We ran r2SCAN+rVV10 on cesium silver bismuth iodide (Cs₂AgBiI₆) [P3̄m1, #164] and found that its cell volume per atom is 42.6 A^3/atom.
We ran r2SCAN+rVV10 on CaNiC₂N₂ [P6₃/mmc, #194] and found that its cell volume per atom is 15.8 A^3/atom.
When Fe₄Co₅Ge₃O₁₆ [P4̄m2, #115] is calculated with DFT-r2SCAN, the cell volume per atom is 10.4 A^3/atom.
We ran r2SCAN+D4 on Si2H5Cl2 [P1] and found that its cell volume per atom is 17.6 A^3/atom.
When Yb2Ti2O7 [Fd-3m] is calculated with DFT-r2SCAN, the cell volume per atom is 11.4 A^3/atom. Experimentally, it has a volume of 11.68 Å³/atom (diffraction).
When PdSnF6 [Fm-3m] is calculated with DFT-r2SCAN, the cell volume per atom is 17.6 A^3/atom.
When La5Sn3I [P63/mcm] is calculated with DFT-PBE, the cell volume per atom is 32.9 A^3/atom. In the lab, it shows a volume of 31.45 Å³/atom (diffraction).
When Pb₂Cl₃F [Fmm2, #42] is calculated with DFT-HSE06, the cell volume per atom is 27.8 A^3/atom.
We ran HSEsol on NbLiI₂Br₄ [C2, #5] and found that its cell volume per atom is 32.5 A^3/atom.
When potassium neptunium oxide (KNp₂O₇) [Cmcm, #63] is calculated with DFT-r2SCAN, the cell volume per atom is 14.7 A^3/atom.
We ran DFT-PBE on Hf₂Re intermetallic [P6₃/mmc, #194] and found that its cell volume per atom is 19.4 A^3/atom.
We ran r2SCAN+rVV10 on Mo2CF2 [P-3m1] and found that its cell volume per atom is 11.8 A^3/atom.
When tantalum vanadium ruthenium boride (TaV₃Ru₂B₄) [Amm2, #38] is calculated with DFT-r2SCAN, the cell volume per atom is 10.5 A^3/atom.
We ran DFT-r2SCAN on Ta2CAs [P63/mmc] and found that its cell volume per atom is 14.1 A^3/atom.
We ran DFT-r2SCAN on sodium copper niobium sulfide (NaCuNb₂S₄) [P2/m, #10] and found that its cell volume per atom is 17.1 A^3/atom.
When BeCaPN₃ [Pna2₁, #33] is calculated with DFT-r2SCAN, the cell volume per atom is 9.9 A^3/atom.